Calculated properties

monoclinic InGa2Te2Se (#8) / r2SCAN+D3(BJ) / length of lattice vector a: 17.44 Å / lattice parameter b: 4.069 Å / length of lattice vector c: 10.98 Å / volumetric mass density: 5.311 g/cm3 / mean nearest-neighbour distance: 2.563 Å / β (conventional cell): 109.1 deg
trigonal ordered Hf0.5Zr0.5Se1.5Te0.5 (#156), biaxially strained by -1% in the (0001) plane / r2SCAN+rVV10 / length of lattice vector a: 3.783 Å / length of lattice vector c: 12.76 Å / volumetric mass density: 6.660 g/cm3 / mean nearest-neighbour distance: 2.707 Å / minimum first-shell distance around Se: 2.649 Å / maximum first-shell Se–neighbour separation r_max: 2.692 Å
rhombohedral ordered MoS0.5SeTe0.5 (#160), biaxially strained by -2.4% in the (0001) plane / r2SCAN+D3(BJ) / length of lattice vector a: 3.245 Å / length of lattice vector c: 39.69 Å / volumetric mass density: 7.013 g/cm3 / mean nearest-neighbour distance: 2.506 Å / minimum first-shell distance around S: 2.409 Å / maximum first-shell S–neighbour separation r_max: 2.409 Å
monoclinic LaScTa2O8 (#5), biaxially strained by -2% in the (100) plane / DFT-r2SCAN / length of lattice vector a: 6.968 Å / lattice parameter b: 10.79 Å / length of lattice vector c: 4.935 Å / volumetric mass density: 7.691 g/cm3 / mean nearest-neighbour distance: 1.961 Å / minimum first-shell distance around Sc: 2.130 Å
β-molybdenum monoboride (#63), biaxially strained by -1.6% in the (001) plane / DFT-r2SCAN / length of lattice vector a: 3.096 Å / lattice parameter b: 8.361 Å / length of lattice vector c: 3.119 Å / volumetric mass density: 8.786 g/cm3 / mean nearest-neighbour distance: 2.082 Å / minimum first-shell distance around B: 1.857 Å [observed: MoB (Cmcm): a = 3.142, b = 8.496, c = 3.072 Å (on the paper's own axes); unstrained MoB (β, Cmcm): density 8.4 g/cm³]
Rb2ZnGeSe4 (I-42m) / DFT-r2SCAN / length of lattice vector a: 8.294 Å / length of lattice vector c: 6.622 Å / volumetric mass density: 4.555 g/cm3 / mean nearest-neighbour distance: 2.632 Å / minimum first-shell distance around Zn: 2.514 Å / maximum first-shell Zn–neighbour separation r_max: 2.514 Å
trigonal ordered Mg0.125Zn0.875O (#156) / DFT-r2SCAN / length of lattice vector a: 6.478 Å / length of lattice vector c: 5.200 Å / volumetric mass density: 5.361 g/cm3 / mean nearest-neighbour distance: 1.968 Å / O–neighbour distance averaged over the 4 closest atoms: 1.972 Å
Mg3Pd2In (P4/mmm) / DFT-r2SCAN / length of lattice vector a: 3.185 Å / length of lattice vector c: 10.58 Å / volumetric mass density: 6.195 g/cm3 / mean nearest-neighbour distance: 2.790 Å